[DFT-HSE06] Ta2Nb3V (R-3m): lowest optical phonon at the zone centre (negative if imaginary) = 133.7 cm⁻¹
[DFT-PBEsol] Hf3TiO8 (Immm): volume = 11.9 Å³ per atom
[GW (G0W0@HSE06)] ordered In0.25Al0.75As0.25Sb0.75 (Cm, no. 8), at 3 gigapascals: calculated smallest direct gap = 1.431 eV
[AM05] Ba3 In4 O9 (R32, no. 155) (remark: doubtful: it includes the strain energy of another functional's geometry): energy of formation = -1.96 eV per atom
[RS-DDH+SOC] ZnO (I4/m): calculated smallest direct gap = 3.679 eV [experiment: ZnO (wurtzite, P63mc): band gap = 3.2 eV]
[DFT-r2SCAN] ScGa4AlAs6 (P3m1) (remark: without LO-TO splitting): top optical phonon = 369 cm⁻¹
[r2SCAN+rVV10] Ni2 Rh1 Sc3 (P4/mmm, no. 123): density of states within about 0.2 eV of the Fermi level = 0.549 states/eV per atom
[DD-r2SCANH] Ge1 N4 Si2 (Fd-3m, no. 227), at 7.5 gigapascals: calculated band gap = 5.42 eV
[DFT (LDA)] Cs2AgBiCl6 double perovskite, (001) in-plane biaxial strain of -1.6%: volume = 28.1 Å³ per atom [experiment: unstrained Cs2AgBiCl6 (Fm-3m): volume = 31.43 Å³/atom (293 K, diffraction)]
[DFT (LDA)] Al2 V1 (P6/mmm, no. 191): volume = 14.0 Å³ per atom
[vdW-DF3-opt1] ordered SrTe0.25S0.75 (Pm-3m, no. 221): bulk modulus = 48 GPa
[DFT-HSE06] Nb1 Pd1 Pt1 Ru1 (Pmmm, no. 47) (remark: doubtful: differences from other cells or methods may come from unequal k-meshes, smearings or other settings): lowest optical phonon at the zone centre (negative if imaginary) = 92.59 cm⁻¹